Calculated properties

Y₄RhNi (space group C2/c, no. 15)
functional: r2SCAN+rVV10
volume per atom: 24.6 Å3/atom

TeAsCl (space group Cmc21)
functional: rVV10
volume per atom: 27.6 Å3/atom

Cs₄Ca₂Cl₄IBr₃ (space group Amm2, no. 38)
functional: DFT (PBEsol)
volume per atom: 37.2 Å3/atom

Rb4RhO4 (space group C2/m)
functional: DFT (PBEsol)
volume per atom: 20.8 Å3/atom

TaPt (space group Pmma)
functional: PET-OMat-S (machine-learned potential)
volume per atom: 16.4 Å3/atom

MgLaAg2 (space group P63/mmc)
functional: PET-OMAD-S (machine-learned potential)
volume per atom: 23.6 Å3/atom

Zr3CP (space group Cmcm)
functional: PET-OMAD-S (machine-learned potential)
volume per atom: 16.2 Å3/atom

FeCoNi10 (space group C2/m)
functional: MEAM (force field)
volume per atom: 11.1 Å3/atom

ScNi₅ (space group Cmmm, no. 65)
functional: MACE-MPA-0 (machine-learned potential)
volume per atom: 12.9 Å3/atom
measured: ScNi5 (P6/mmm): volume 12.34 Å³/atom (diffraction)

LaScZrPt2 (space group F222)
functional: PET-OMat-S (machine-learned potential)
volume per atom: 23.5 Å3/atom

Cd₄HgSeTe₄ (space group I4̄, no. 82)
functional: PET-OMat-S+D3(BJ) (machine-learned potential)
volume per atom: 33.5 Å3/atom

ordered Rb₂Al₂.₅In₀.₅ (space group Imm2, no. 44)
functional: MACE-MPA-0 (machine-learned potential)
volume per atom: 33.3 Å3/atom

TaTiRu₂ (space group P4/mmm, no. 123)
functional: SevenNet-0 (machine-learned potential)
volume per atom: 15.4 Å3/atom

Ge₃SSeTe (space group Cm, no. 8)
functional: PET-MAD-S 1.6 (machine-learned potential)
remark: doubtful: it relaxed to a cell whose proportions differ from the given one's by over 8%
volume per atom: 24.5 Å3/atom

Ti₃VPd₈ (space group C2/m, no. 12)
functional: DFT (r2SCAN)
volume per atom: 15.0 Å3/atom

Zr3Ti2O5 (space group C2/m)
functional: MACE-MPA-0 (machine-learned potential)
volume per atom: 12.8 Å3/atom

yttrium disulfide (YS₂) (space group P2₁/c, no. 14)
functional: PET-MAD-S 1.6 (machine-learned potential)
volume per atom: 20.2 Å3/atom

Ta2V (space group P4/mmm)
functional: DFT (r2SCAN)
volume per atom: 16.5 Å3/atom

cesium lead iodide dibromide (CsPbIBr₂) (space group Pmn2₁, no. 31)
functional: hybrid DFT (HSE06)
volume per atom: 42.7 Å3/atom

HfIrCoIn (space group F4̄3m, no. 216)
functional: PET-OMat-S (machine-learned potential)
volume per atom: 16.5 Å3/atom

Mg₂NiAg (space group Fm3̄m, no. 225)
functional: DFT (PBEsol)
volume per atom: 15.7 Å3/atom

Sc₂GeO₅ (space group I4₁/amd, no. 141)
functional: MACE-MPA-0 (machine-learned potential)
volume per atom: 13.5 Å3/atom
measured: Sc2GeO5 (C2/c): volume 12.69 Å³/atom (diffraction)

Nb2Co2Al (space group C2/m)
functional: DFT (r2SCAN)
volume per atom: 14.2 Å3/atom

HfTa₅Mo₄ (space group P4/mmm, no. 123)
functional: DFT (PBEsol)
volume per atom: 16.9 Å3/atom

manganese(II) selenide (MnSe) (space group P6₃/mmc, no. 194)
functional: PET-OMat-S (machine-learned potential)
remark: not the ground state
volume per atom: 19.1 Å3/atom
measured: MnSe (P63mc): volume 24.70 Å³/atom (diffraction)

Ti₂TaW₂Mo₄ (space group C2/m, no. 12)
functional: r2SCAN+SOC
volume per atom: 16.0 Å3/atom

ZrAg₂Si₂ (space group Fmmm, no. 69)
functional: DFT (r2SCAN)
volume per atom: 17.0 Å3/atom

Rb₃TeF (space group Pm3̄m, no. 221)
functional: DFT-LDA
volume per atom: 30.5 Å3/atom

WMo₈ (space group I4/mmm, no. 139)
functional: DFT (r2SCAN)
volume per atom: 15.7 Å3/atom

CsNa₂CuO₂ (space group Fmmm, no. 69)
functional: PBEsol+U
volume per atom: 17.4 Å3/atom

Ti₃Co₄Al (space group Fmmm, no. 69)
functional: DFT (PBEsol)
volume per atom: 12.4 Å3/atom

Zr₃MoRu₂Si₃ (space group Amm2, no. 38)
functional: DFT (r2SCAN)
volume per atom: 16.1 Å3/atom